LDA predicts that Ga2TeSe (space group P-6m2) has a mean atomic volume of 26.2 Å^3/atom. PBE+D3 predicts that BiNaCs<sub>2</sub>I<sub>6</sub> (space group P4/mmm, tetragonal) (P4/mmm order with 67% unlike pairs) has a mean atomic volume of 47.9 Å^3/atom. r2SCAN gives rutile TiO2 (space group P42/mnm) (+4.5% uniaxial strain along [110]) a mean atomic volume of 10.8 Å^3/atom. Experimentally, unstrained TiO2 (P42/mnm) has a volume of 10.38 Å³/atom (diffraction). MACE-MPA-0 (machine-learned potential) gives AgAlO2 (space group P3m1) a mean atomic volume of 12.8 Å^3/atom. When AgAlO2 (P63/mmc) is measured, the volume is 11.09 Å³/atom (diffraction). r2SCAN gives Hf<sub>3</sub>SiO<sub>8</sub> (space group Immm, orthorhombic) (-1.5% biaxial strain in the (100) plane) a mean atomic volume of 11.0 Å^3/atom. PBE gives AlGa<sub>3</sub>N<sub>4</sub> (space group P-43m, cubic) a mean atomic volume of 11.8 Å^3/atom. rigid-ion Morse (force field) predicts that ZnMgO<sub>2</sub> (space group R-3m, rhombohedral) (+1% biaxial strain in the (0001) plane) has a mean atomic volume of 9.4 Å^3/atom. PET-OMat-S (machine-learned potential) predicts that KPb2Br5 (space group I4/mcm) has a mean atomic volume of 33.9 Å^3/atom. vdW-DF-cx predicts that SrMgGe (space group F-43m) has a mean atomic volume of 28.7 Å^3/atom. PBEsol gives TaLaO<sub>4</sub> (space group P-4m2, tetragonal) (at 3 GPa) a mean atomic volume of 12.1 Å^3/atom. Experimentally, TaLaO4 (Cmc21) at ambient pressure has a volume of 13.70 Å³/atom (diffraction). PET-OMat-S (machine-learned potential) gives double perovskite MoFeBa<sub>2</sub>O<sub>6</sub> (-0.75% uniaxial strain along [111]) a mean atomic volume of 13.9 Å^3/atom. As measured, unstrained MoFeBa2O6 (Fm-3m) has a volume of 13.13 Å³/atom (diffraction). LDA predicts that C14 Mn<sub>2</sub>Zr (space group P6<sub>3</sub>/mmc, hexagonal) (remark: doubtful) has a mean atomic volume of 13.4 Å^3/atom. r2SCAN+D3(BJ) predicts that GaIn<sub>3</sub>Te<sub>2</sub>S<sub>2</sub> (space group P3m1, trigonal) (+0.75% biaxial strain in the (0001) plane) has a mean atomic volume of 30.0 Å^3/atom. PBE predicts that AlNi (space group P-6m2, hexagonal) has a mean atomic volume of 12.6 Å^3/atom. Experimentally, AlNi (Pm-3m) has a volume of 11.96 Å³/atom (diffraction). CHGNet 0.3.0 (machine-learned potential) gives Nb2CN (space group Pm) (-2% biaxial strain in the (100) plane) a mean atomic volume of 11.2 Å^3/atom. PET-OMat-S+D3(BJ) (machine-learned potential) predicts that TaGaC<sub>2</sub> (space group P6<sub>3</sub>mc, hexagonal) has a mean atomic volume of 13.5 Å^3/atom.